Calculations on Ni<sub>12</sub>Ga<sub>3</sub>Sn (space group Im-3m) with r2SCAN yield a largest atomic moment of 0.33 μB, a magnetisation of 0.21 T, a size of the spin polarisation at Fermi level of 66 % and a lead of parallel spins over the best other order of 21 meV per magnetic atom.

With r2SCAN+U, we obtain for MnAs2O6 (space group P-31m) a largest atomic moment of 4.34 μB, a magnetisation of 0.00 T and a lead of parallel spins over the best other order of -4 meV per magnetic atom.

Calculations on La<sub>2</sub>MnO<sub>2</sub>Se<sub>2</sub> (space group Cmc2<sub>1</sub>) with r2SCAN yield a largest atomic moment of 4.23 μB, a magnetisation of 0.00 T and a lead of parallel spins over the best other order of -70 meV per magnetic atom.

With LDA, we obtain for V<sub>2</sub>Co<sub>3</sub>Ga<sub>3</sub> (space group Immm) (remark: the magnetic order is undecided) a largest atomic moment of 0.07 μB, a magnetisation of 0.01 T, a size of the spin polarisation at Fermi level of 1 % and a lead of parallel spins over the best other order of 0.0 meV per magnetic atom.

Calculations on CdCr4Se8 (space group F-43m) with r2SCAN yield a largest atomic moment of 2.83 μB, a magnetisation of 0.40 T, a size of the spin polarisation at Fermi level of 50 % and a lead of parallel spins over the best other order of 53 meV per magnetic atom.

Calculations on Co<sub>2</sub>TiGe (space group Fm-3m) with r2SCAN yield a largest atomic moment of 1.20 μB, a magnetisation of 0.48 T, a size of the spin polarisation at Fermi level of 100 % and a lead of parallel spins over the best other order of 140 meV per magnetic atom. As measured, it has a saturation moment per atom of 0.485 μB (L2_1).

With r2SCAN+rVV10, we obtain for Ta2Cr (space group I4/mmm) a largest atomic moment of 0.58 μB, a magnetisation of 0.10 T, a size of the spin polarisation at Fermi level of 36 % and a lead of parallel spins over the best other order of 8 meV per magnetic atom.

With r2SCAN, we obtain for MnCoAl<sub>2</sub> (space group P4/mmm) a largest atomic moment of 2.90 μB, a magnetisation of 0.60 T, a size of the spin polarisation at Fermi level of 10 % and a lead of parallel spins over the best other order of 58 meV per magnetic atom.

Calculations on Fe3Ni4H (space group I4mm) with r2SCAN yield a largest atomic moment of 2.95 μB, a magnetisation of 1.60 T, a size of the spin polarisation at Fermi level of 52 % and a lead of parallel spins over the best other order of 5 meV per magnetic atom.

Calculations on Y2CoIn8 (space group P4/mmm) with r2SCAN (remark: the magnetic order is undecided) yield a largest atomic moment of 0.53 μB, a magnetisation of 0.00 T, a size of the spin polarisation at Fermi level of 0.00 % and a lead of parallel spins over the best other order of -2 meV per magnetic atom.

With r2SCAN, we obtain for Ba<sub>4</sub>Fe<sub>2</sub>Se<sub>4</sub>I<sub>5</sub> (space group I4/m) a largest atomic moment of 3.30 μB, a magnetisation of 0.00 T and a lead of parallel spins over the best other order of -262 meV per magnetic atom.

With r2SCAN, we obtain for Cd<sub>6</sub>RhO<sub>8</sub> (space group Fm-3m) a largest atomic moment of 0.53 μB, a magnetisation of 0.06 T and a lead of parallel spins over the best other order of 5 meV per magnetic atom.

With r2SCAN+rVV10, we obtain for ScTiSb (space group P4/nmm) a largest atomic moment of 0.65 μB, a magnetisation of 0.00 T, a size of the spin polarisation at Fermi level of 0.00 % and a lead of parallel spins over the best other order of -18 meV per magnetic atom.

With r2SCAN, we obtain for FeRh<sub>4</sub>Si<sub>2</sub> (space group R-3m) (remark: the magnetic order is undecided) a largest atomic moment of 3.29 μB, a magnetisation of 0.52 T, a size of the spin polarisation at Fermi level of 2 % and a lead of parallel spins over the best other order of 2 meV per magnetic atom.

Calculations on Ba<sub>4</sub>Cu<sub>3</sub>Mn<sub>2</sub>O<sub>4</sub>S<sub>4</sub> (space group Ibam) with r2SCAN (remark: the magnetic order is undecided) yield a largest atomic moment of 3.70 μB, a magnetisation of 0.00 T, a size of the spin polarisation at Fermi level of 0.00 % and a lead of parallel spins over the best other order of -2 meV per magnetic atom.

With r2SCAN, we obtain for Ac6NpO12 (space group R-3) (remark: the magnetic order is undecided) a largest atomic moment of 1.05 μB, a magnetisation of 0.03 T and a lead of parallel spins over the best other order of 0.0 meV per magnetic atom.

With r2SCAN+U, we obtain for Ba<sub>3</sub>MnSb<sub>2</sub>O<sub>9</sub> (space group C2/c) a largest atomic moment of 4.21 μB, a magnetisation of 0.00 T and a lead of parallel spins over the best other order of -13 meV per magnetic atom. Experimentally, it has an ordered moment of 4.08 μB (for Mn, 2.3 K, powder neutron diffraction).

Calculations on ZrMn<sub>4</sub>Si<sub>2</sub> (space group P4<sub>2</sub>/mnm) with r2SCAN yield a largest atomic moment of 2.83 μB, a magnetisation of 0.00 T, a size of the spin polarisation at Fermi level of 0.00 % and a lead of parallel spins over the best other order of -202 meV per magnetic atom.

Calculations on Hf6Co16Ge7 (space group Fm-3m) with r2SCAN yield a largest atomic moment of 1.26 μB, a magnetisation of 0.00 T, a size of the spin polarisation at Fermi level of 0.00 % and a lead of parallel spins over the best other order of -37 meV per magnetic atom.

With r2SCAN, we obtain for Ba<sub>2</sub>AgCoN<sub>2</sub> (space group Pmmm) a largest atomic moment of 1.45 μB, a magnetisation of 0.00 T and a lead of parallel spins over the best other order of -395 meV per magnetic atom.

Calculations on Sc<sub>12</sub>Ni<sub>6</sub>Al (space group Im-3) with r2SCAN (remark: the magnetic order is undecided) yield a largest atomic moment of 0.06 μB, a magnetisation of 0.07 T, a size of the spin polarisation at Fermi level of 28 % and a lead of parallel spins over the best other order of 2 meV per magnetic atom.

With r2SCAN, we obtain for Y<sub>6</sub>CdTl<sub>5</sub> (space group Cmmm) (remark: the magnetic order is undecided) a largest atomic moment of 0.11 μB, a magnetisation of 0.04 T, a size of the spin polarisation at Fermi level of 3 % and a lead of parallel spins over the best other order of 1 meV per magnetic atom.

With r2SCAN, we obtain for ScMn4Al8 (space group I4/mmm) a largest atomic moment of 2.60 μB, a magnetisation of 0.00 T, a size of the spin polarisation at Fermi level of 0.00 % and a lead of parallel spins over the best other order of -22 meV per magnetic atom.

Calculations on Li<sub>3</sub>Fe<sub>5</sub>Cr<sub>10</sub>O<sub>24</sub> (space group Cm) with r2SCAN+U yield a largest atomic moment of 3.94 μB, a magnetisation of 0.35 T and a lead of parallel spins over the best other order of -100 meV per magnetic atom.

With r2SCAN, we obtain for UNiIr<sub>2</sub> (space group P4/mmm) a largest atomic moment of 0.92 μB, a magnetisation of 0.07 T and a size of the spin polarisation at Fermi level of 82 %.

With r2SCAN, we obtain for Ba<sub>6</sub>In<sub>2</sub>O (space group P2<sub>1</sub>/c) (remark: the magnetic order is undecided) a largest atomic moment of 0.03 μB, a magnetisation of 0.02 T and a size of the spin polarisation at Fermi level of 18 %.

With r2SCAN, we obtain for Nd<sub>5</sub>CoTe<sub>2</sub> (space group Pbam) (remark: 4f moments left out) a largest atomic moment of 1.13 μB, a magnetisation of 0.00 T, a size of the spin polarisation at Fermi level of 0.00 % and a lead of parallel spins over the best other order of -10 meV per magnetic atom.

With r2SCAN, we obtain for Fe<sub>7</sub>InN<sub>2</sub> (space group Fm-3m) a largest atomic moment of 3.21 μB, a magnetisation of 1.80 T, a size of the spin polarisation at Fermi level of 79 % and a lead of parallel spins over the best other order of 50 meV per magnetic atom.

Calculations on CaCu2O3 (space group Pmmn) with r2SCAN+U yield a largest atomic moment of 0.60 μB, a magnetisation of 0.00 T and a lead of parallel spins over the best other order of -121 meV per magnetic atom. Experimentally, CaCu2O3 (Pmmn) has an ordered moment of 0.2 μB (orthorhombic pseudo-ladder, single crystal, for Cu, neutron diffraction).

With r2SCAN, we obtain for RaMn<sub>2</sub>As<sub>2</sub> (space group I4/mmm) a largest atomic moment of 3.97 μB, a magnetisation of 0.00 T and a lead of parallel spins over the best other order of -432 meV per magnetic atom.

With r2SCAN, we obtain for Cr<sub>5</sub>Se<sub>8</sub> (space group C2/m) a largest atomic moment of 3.01 μB, a magnetisation of 0.61 T, a size of the spin polarisation at Fermi level of 87 % and a lead of parallel spins over the best other order of 15 meV per magnetic atom.

Calculations on FePO4 (space group Imma) with r2SCAN+U yield a largest atomic moment of 4.06 μB, a magnetisation of 0.00 T and a lead of parallel spins over the best other order of -37 meV per magnetic atom. When FePO4 (Pnma) is measured, the ordered moment is 4.15 μB (for Fe, at 2 K, by neutron diffraction, on a powder).